DFT results

RbLiO2 in P63/mmc
functional: SevenNet-0 (machine-learned potential)
remark: without LO-TO splitting
ω_max(Γ): 798 cm^-1

cubic rubidium tantalate
functional: PBEsol
remark: without LO-TO splitting
ω_max(Γ): 490 cm^-1

MgTe (magnesium telluride) in R-3m, (0001)-plane biaxial strain: -0.5%
functional: LDA
remark: without LO-TO splitting
ω_max(Γ): 273 cm^-1

ordered Ga0.8Al0.2As in R3m
functional: r2SCAN
remark: without LO-TO splitting
ω_max(Γ): 376 cm^-1

LaPtSb in F-43m
functional: PBEsol
remark: without LO-TO splitting
ω_max(Γ): 155 cm^-1

wolframite indium tantalate in P2/c
functional: r2SCAN
remark: without LO-TO splitting
ω_max(Γ): 823 cm^-1
experiment: highest zone-centre phonon = 829 cm⁻¹ (powder, Raman scattering)

Pb2ZnSSe2 in P-3m1
functional: r2SCAN
remark: without LO-TO splitting
ω_max(Γ): 221 cm^-1

YInSe3 in P21/m
functional: PET-OMAD-S (machine-learned potential)
remark: without LO-TO splitting
ω_max(Γ): 237 cm^-1

CuIn in P63/mmc, ε = +3% along [1-100], all other strain components zero
functional: MACE-MPA-0 (machine-learned potential)
remark: without LO-TO splitting
ω_max(Γ): 201 cm^-1

CdAlSbS in R3m
functional: PBEsol
remark: without LO-TO splitting
ω_max(Γ): 403 cm^-1

ferroelectric orthorhombic hafnium oxide, [100] axis strained uniaxially by +0.5%
functional: PBEsol
remark: without LO-TO splitting
ω_max(Γ): 725 cm^-1
experiment: unstrained HfO2 (monoclinic, P21/c): highest zone-centre phonon = 774 cm⁻¹ (highest Raman-active mode, Raman spectroscopy)

Bi2O2Se (bismuth oxyselenide) in I4/mmm, under +1.5% shear between [001] and [110]
functional: AM05
remark: without LO-TO splitting
ω_max(Γ): 441 cm^-1